First-principles data

At the DFT (PBEsol) level, KCaBi (space group P4/nmm) shows a direction-averaged hole mass m<sub>h</sub> (harmonic mean) of 2.018 m0.
According to BLYP, ZrTiO<sub>4</sub> (space group P2/c) (+1% (010) biaxial strain) (remark: doubtful) has a direction-averaged hole mass m<sub>h</sub> (harmonic mean) of 1.727 m0.
According to PW91, MgZnIn4O8 (space group F-43m) (remark: doubtful) has a direction-averaged hole mass m<sub>h</sub> (harmonic mean) of 1.706 m0.
According to r²SCAN+D3(BJ), Sc<sub>2</sub>InN<sub>3</sub> (space group P-3m1) has a direction-averaged hole mass m<sub>h</sub> (harmonic mean) of 0.423 m0.
According to mBJ, CdGa<sub>2</sub>S<sub>4</sub> (space group Fd-3m) (uniaxial [001] strain of -2.4%) (remark: doubtful) has a direction-averaged hole mass m<sub>h</sub> (harmonic mean) of 0.837 m0. Measurements on unstrained CdGa2S4 (I-4) find a hole mass of 0.59 m_e (single crystal, 10 K, analysis of measured exciton spectra).
According to DFT (PBE), Al<sub>3</sub>P<sub>2</sub>As (space group P3m1) has a direction-averaged hole mass m<sub>h</sub> (harmonic mean) of 0.309 m0, a G<sub>H</sub> of 44.57 GPa, a VRH Young's modulus of 112.1 GPa, an elastic constant C<sub>11</sub> of 144.9 GPa and an elastic constant C<sub>12</sub> of 47.89 GPa.
At the DFT (PBEsol) level, α-CaF<sub>2</sub> (at a pressure of 2.5 GPa) shows a direction-averaged hole mass m<sub>h</sub> (harmonic mean) of 1.865 m0.
According to DFT (PBEsol), GaAl3O6 (space group R3) (-0.75% biaxial strain in the (11-20) plane) (remark: doubtful) has a direction-averaged hole mass m<sub>h</sub> (harmonic mean) of 1.732 m0.
At the PBEsol+D3(BJ) level, La<sub>4</sub>O<sub>3</sub>S<sub>3</sub> (space group P2/m) (at a pressure of 3 GPa) (remark: doubtful) shows a direction-averaged hole mass m<sub>h</sub> (harmonic mean) of 0.604 m0.
At the r2SCAN meta-GGA level, hexagonal YAlO3 (space group P63/mmc) (-1.6% uniaxial strain along [1-100]) shows a direction-averaged hole mass m<sub>h</sub> (harmonic mean) of 1.239 m0, an energy difference ΔE with respect to the unstrained lattice of 1.804 meV/atom and a uniaxial stress (+ tensile, − compressive) of -2.900 GPa.
According to DFT (PBE), GaAlWO<sub>6</sub> (space group P-42<sub>1</sub>m) has a direction-averaged hole mass m<sub>h</sub> (harmonic mean) of 1.743 m0, a G<sub>H</sub> of 112.0 GPa, a VRH Young's modulus of 284.2 GPa, an elastic constant C<sub>11</sub> of 280.9 GPa and an elastic constant C<sub>12</sub> of 167.6 GPa.
According to DFT (PBE), a sheet of InSe (+2% biaxial strain in its plane) (remark: doubtful) has a direction-averaged hole mass m<sub>h</sub> (harmonic mean) of 2.681 m0.
According to WC, Zn3MoN4 (space group P21) has a direction-averaged hole mass m<sub>h</sub> (harmonic mean) of 0.745 m0 and an E − E(Pmn21 ordering) of 152.2 meV/atom.
According to DFT-LDA, ZrBr<sub>4</sub> (space group P2/c) (+3% (001) biaxial strain, out-of-plane dimension fixed) (remark: doubtful) has a direction-averaged hole mass m<sub>h</sub> (harmonic mean) of 1.231 m0.
At the DFT (PBE) level, Sc<sub>5</sub>InN<sub>6</sub> (space group Cmmm) (+1.5% [100]/[001] shear strain) shows a direction-averaged hole mass m<sub>h</sub> (harmonic mean) of 0.362 m0, an energy difference ΔE with respect to the unstrained lattice of 1.265 meV/atom and a τ of 2.290 GPa.
According to DFT-LDA, WZ GaAs (uniaxial [11-20] strain of -1.5%) has a direction-averaged hole mass m<sub>h</sub> (harmonic mean) of 0.079 m0, an energy difference ΔE with respect to the unstrained lattice of 1.949 meV/atom and a uniaxial stress (+ tensile, − compressive) of -1.852 GPa. Measurements on unstrained GaAs (phase not stated) find a hole mass of 0.082 m_e (4 K).
According to DFT (PBE), Ga<sub>6</sub>AlP<sub>7</sub> (space group R3m) (uniaxial strain ∥ [11-20]: +3%, transverse dimensions constant) has a direction-averaged hole mass m<sub>h</sub> (harmonic mean) of 0.207 m0, an energy difference ΔE with respect to the unstrained lattice of 8.204 meV/atom and a uniaxial stress (+ tensile, − compressive) of 4.249 GPa.
At the DFT (PBEsol) level, Mg<sub>2</sub>TiSiO<sub>6</sub> (space group R3) (remark: doubtful) shows a direction-averaged hole mass m<sub>h</sub> (harmonic mean) of 2.027 m0.
At the DFT (PBE) level, TiO<sub>2</sub>-II shows a direction-averaged hole mass m<sub>h</sub> (harmonic mean) of 1.559 m0. When TiO2 (anatase, I41/amd) is measured, the hole mass is 0.8 m_e (298 K).
According to DFT (PBE), ScInO3 (space group Cm) (remark: doubtful) has a direction-averaged hole mass m<sub>h</sub> (harmonic mean) of 2.671 m0.
At the DFT (PBEsol) level, HfSi3O8 (space group P3) shows a direction-averaged hole mass m<sub>h</sub> (harmonic mean) of 1.536 m0.
According to DFT (PBE), monoclinic CuGaSiO4 (space group Cc) (+0.5% biaxial strain in the (001) plane) has a direction-averaged hole mass m<sub>h</sub> (harmonic mean) of 3.284 m0, an energy difference ΔE with respect to the unstrained lattice of 0.282 meV/atom and a half-trace of the in-plane stress tensor (compression negative) of 0.747 GPa.
At the r2SCAN meta-GGA level, thortveitite-type Mg<sub>2</sub>As<sub>2</sub>O<sub>7</sub> shows a direction-averaged hole mass m<sub>h</sub> (harmonic mean) of 1.416 m0.
According to revPBE+D3(BJ), Li<sub>4</sub>NH (space group I4<sub>1</sub>/a) (+1% (100) biaxial strain) has a direction-averaged hole mass m<sub>h</sub> (harmonic mean) of 2.286 m0.